{"formula": "Pt2Si", "sg": "I4/mmm", "case": "at 4 GPa", "measured": "Pt2Si (I4/mmm) at ambient pressure: volume = 15.49 Å³/atom (diffraction)", "xc": "PET-OMat-S (machine-learned potential)", "volume [Å³ per atom]": 15}